hexagonal-diamond Ge [P63/mmc]; DFT-PBEsol; lattice parameter along the a axis 4.007 Å; lattice parameter c 6.611 Å [expt.: Ge (P63/mmc): a = 3.986, c = 6.577 Å (nanostructure, synchrotron X-ray diffraction)]